First-principles data

rev-vdW-DF2 run on NaSb3F10 [P63, #173] finished: volume per atom = 16.0 Å³/atom [experiment: volume 16.14 Å³/atom (diffraction)]
r²SCAN+rVV10 run on LiCuTeI6 [R3, #146] finished: net magnetic moment μ = 0.00 μB per atom
r²SCAN+rVV10 run on Cs4Zr3Se14 [C2/c] finished: ΔEf = -1.23 eV/atom
r2SCAN run on scheelite-type SmVO4 finished: ΔEf = -3.26 eV/atom
PBEsol run on CaCuSb2 [P4/nmm, #129] finished: mass density = 6.30 g/cm^3, N(EF) = 0.38 per eV per atom
r2SCAN run on Ti3NbPb2C2 [P3m1, #156] finished: mass density = 8.88 g/cm^3, energy relative to the most stable decomposition products = 23 meV atom⁻¹, cohesive energy (E_coh) = 5.77 eV/atom, N(EF) = 0.61 per eV per atom
r2SCAN run on CaPd3PbS2 [R-3m] finished: ΔEf = -0.81 eV/atom
r2SCAN run on LiCu2Sn [P63/mmc, #194] finished: ΔEf = -0.19 eV/atom
a learned potential, at 300 K with vibrations, on a structure that the potential relaxed and DFT didn't run on Zr5Ir3S [P63/mcm, #193] finished: vibrationally corrected equilibrium volume at 300 K (machine learning interatomic potential) = 18.27 Å³/atom
r²SCAN+rVV10 run on RbSbS2 [C2/c] finished: ΔEf = -0.86 eV/atom
isotropic Eliashberg theory in PBEsol run on Ac2Hg2InGa5 [P-4m2] finished: isotropic Migdal–Eliashberg critical temperature = 0.0 K
r²SCAN, averaged at 300 K run on ordered CuGa0.5Al0.5Se2 [I-4, #82] finished: average hole effective mass = 0.81 m0